Calculated properties

When Ag3MnCl2F6 (space group C2/m) is calculated with r2SCAN+U, the volume is 15.8 A^3/atom.
When La8As3NTe4 (space group R-3m) is calculated with r2SCAN+rVV10, the volume is 30.0 A^3/atom.
We ran r2SCAN+rVV10 on NbTe4Br (space group C2/c, monoclinic) and found that its volume is 30.7 A^3/atom.
When K2SeS2O6 (space group P2_1/c, monoclinic) is calculated with DFT (r2SCAN), the volume is 18.6 A^3/atom. Experimentally, it has a volume of 18.40 Å³/atom (diffraction).
When the Ho-Au-In compound Ho2Au2In (space group P4/mbm, tetragonal) is calculated with DFT (r2SCAN), the volume is 22.9 A^3/atom.
When Cu2SnS3 (space group Imm2) is calculated with DFT (r2SCAN), the volume is 20.0 A^3/atom. Measurements on Cu2SnS3 (Cc) find a volume of 20.11 Å³/atom (diffraction).
When sodium manganese zirconium selenide (Na2MnZr2Se6) (space group C2/m, monoclinic) is calculated with r2SCAN+rVV10, the volume is 24.3 A^3/atom.
We ran r2SCAN+rVV10 on Sn2SiSe4 (space group Cm) and found that its volume is 29.5 A^3/atom.
We ran DFT (r2SCAN) on Lu5Sn3 (space group P63/mcm) and found that its volume is 26.1 A^3/atom.
We ran DFT (r2SCAN) on Y2La2Ge2O (space group I4/mmm, tetragonal) and found that its volume is 24.5 A^3/atom.
We ran DFT (r2SCAN) on Sc2RuAg2 (space group I4/mmm) and found that its volume is 17.7 A^3/atom.
We ran DFT (r2SCAN) on rubidium sodium bismuth fluoride (RbNa2BiF6) (space group R3, rhombohedral) and found that its volume is 16.3 A^3/atom.